DFT results

Cs2Ti2GeO7 [P-421m]; r²SCAN+rVV10; volume 18.9 Å^3/atom
CsAgCdS2 [Cmme]; r²SCAN+rVV10; volume 27.6 Å^3/atom
Li3CaC2 [P4/mmm, no. 123]; PBEsol; volume 14.6 Å^3/atom
RbSCN [Ima2, no. 46]; r²SCAN+rVV10; volume 23.3 Å^3/atom
LiCdZn [P3m1, no. 156]; r²SCAN; volume 16.8 Å^3/atom
Ca3Ni4Ga4 [I-43m, no. 217]; r²SCAN; volume 17.9 Å^3/atom
SrHg5 [P6/mmm, no. 191]; r²SCAN; volume 27.6 Å^3/atom
H5O2F [P21]; r²SCAN; volume 8.6 Å^3/atom
Ga(NH2)F2 [Cmcm, no. 63]; r²SCAN+rVV10; volume 9.2 Å^3/atom
SrSnS2 [Pm, no. 6]; vdW-DF3-opt2; volume 26.2 Å^3/atom
Ca2AsH [P4/nmm, no. 129]; HSE06; volume 20.0 Å^3/atom
CaAl2Te4 [I-4]; r²SCAN; volume 34.6 Å^3/atom
PbHg2F6 [I4/mmm]; r²SCAN; volume 15.1 Å^3/atom
LaAlGe [I41md]; r²SCAN; volume 23.6 Å^3/atom [measured: volume = 23.23 Å³/atom (diffraction)]
NaNi2S3 [R-3m, no. 166]; r²SCAN; volume 18.1 Å^3/atom
Zn2Ga2Te3Cl4 [P1, no. 1]; r²SCAN+rVV10; volume 29.1 Å^3/atom
Cd2SnAs2 [P-3m1, no. 164]; r²SCAN; volume 24.5 Å^3/atom
NbPdCu4 [F-43m]; PBE; volume 13.3 Å^3/atom
CsK3Au3 [P63/m, no. 176]; r²SCAN; volume 39.9 Å^3/atom
La4Zn3As8 [P-42m, no. 111]; r²SCAN+rVV10; volume 22.7 Å^3/atom
Na2Pb2Te3 [R-3m]; r²SCAN; volume 33.5 Å^3/atom
NaHf2N3 [Cmcm]; HSE06; volume 14.5 Å^3/atom
LiNbO3-type LiReO3; r²SCAN; volume 10.0 Å^3/atom
PbYCuSe2S [Cmcm]; r²SCAN; volume 23.1 Å^3/atom
K2MoCl6 [I4/mmm, no. 139]; r²SCAN+rVV10; volume 25.7 Å^3/atom [measured: K2MoCl6 (Fm-3m): volume = 26.55 Å³/atom (diffraction)]
Hg2Mo3Te3 [Cmcm, no. 63]; r²SCAN+rVV10; volume 25.9 Å^3/atom
Pb3SnSe3I2 [R3m, no. 160]; r²SCAN+rVV10; volume 32.6 Å^3/atom
CaNi4B [P6/mmm, no. 191]; r²SCAN; volume 12.2 Å^3/atom [measured: volume = 12.68 Å³/atom (diffraction)]
RbAg2PO4 [I-42m]; r²SCAN; volume 14.9 Å^3/atom
BaCaSi2O6 [P4/mmm, no. 123]; r²SCAN; volume 10.0 Å^3/atom
InCr3O6 [R3]; r²SCAN+U+rVV10; volume 10.3 Å^3/atom
rock-salt GaTe [Fm-3m, no. 225]; r²SCAN+rVV10; volume 24.7 Å^3/atom [measured: GaTe (C2/m): volume = 29.94 Å³/atom (diffraction)]